First-principles data

When anatase TiO2 [I41/amd] is calculated with GGA-PBE, the volume is 12 Å³/atom. As measured, it has a volume of 11.37 Å³/atom (298 K, diffraction).